Simulation summary

orthorhombic Au2InSn(100) (space group Pmmn), 8.5 Å thin film by HSE06 -> computed E_gap 0.00 eV
monoclinic Cu2Co2TiSnSe8 (space group C2/m) by PBEsol+DMFT -> computed E_gap 0.00 eV
alpha-CuAlBr4(101) (space group P-42c), 15.0 Å thin film by GAM -> computed E_gap 2.51 eV; vs measured: bulk CuAlBr4 (P-42c): optical gap 4.39 eV (powder, diffuse reflectance onset)
cubic AgBC4N4 (space group P-43m) by LDA -> computed E_gap 4.03 eV
trigonal Ni2Al2Se5 (space group P-3m1), freestanding sheet, 2 layers thick by LDA (remark: not the ground state; doubtful) -> computed E_gap 0.00 eV
rhombohedral ordered Mg0.4Cd0.6S0.2Se0.8(11-20) (space group R3m), 8.4 Å thin film by LAK -> computed E_gap 2.49 eV
monoclinic Tc2P3(100) (space group C2/m), 15.3 Å thin film by HSE06 -> computed E_gap 0.00 eV
monoclinic Sr5N2S2(110) (space group C2/m), 13.4 Å thin film by HSE06 -> computed E_gap 1.51 eV